[MACE-MPA-0+D3(BJ) (machine-learned potential)] SrZrAg2Pb2 in P-62m, pressure: 2 GPa: volume = 23.5 Å³ per atom
[GGA-PBEsol] ordered Ga0.25Al0.75N in P3m1, +1.6% [0001] uniaxial strain: volume = 11.0 Å³ per atom
[EAM (force field)] WCuAl10 in R-3: volume = 16.5 Å³ per atom
[CHGNet 0.3.0 (machine-learned potential)] FePt2Ni9 in P4/mmm, (110) plane strained biaxially by +1%: volume = 11.8 Å³ per atom
[LDA] Al3PAsSb in P3m1: volume = 23.7 Å³ per atom
[MACE-MPA-0 (machine-learned potential)] Pb2CuCdO4 in P4/mmm: volume = 17.0 Å³ per atom
[GGA-PBE] PbWS4 in I41/a: volume = 26.9 Å³ per atom
[SevenNet-0 (machine-learned potential)] Si3C in P3m1, (0001) plane strained biaxially by +0.8% (remark: doubtful: it relaxed to a cell whose proportions differ from the given one's by over 8%): volume = 14.4 Å³ per atom
[r2SCAN+rVV10] hcp Cu in P63/mmc, +0.8% biaxial strain in the (0001) plane: volume = 11.5 Å³ per atom [measured: unstrained Cu (Fm-3m): volume 11.81 Å³/atom (diffraction)]
[PET-MAD-S 1.6+D3(BJ) (machine-learned potential)] BiSbSeTe2 in Cm: volume = 31.8 Å³ per atom
[PET-OMat-S (machine-learned potential)] ordered AlP0.5As0.5 in R3m: volume = 22.2 Å³ per atom
[GGA-PBE] Sn2Si in Imma, +0.5% uniaxial strain along [010]: volume = 30.6 Å³ per atom